{"compound": "palladium", "system": "(111) slab, slab thickness = 17.9 Å", "method": "DFT-LDA", "work function [eV]": 5.67, "measured": "work function = 5.55 eV ((111) face)"}
{"compound": "HfPtS₂Te₂", "system": "two-dimensional crystal", "method": "rev-vdW-DF2", "remark": "doubtful", "work function [eV]": 4.69}
{"compound": "Al₂InN₃", "space_group": "#164", "system": "(101̄0) slab, slab thickness = 10.5 Å", "method": "GGA-PBE", "work function [eV]": 4.49}
{"compound": "NiAg₃", "space_group": "#221", "system": "(111) slab, slab thickness = 9.0 Å", "method": "GGA-PBEsol", "work function [eV]": 4.74}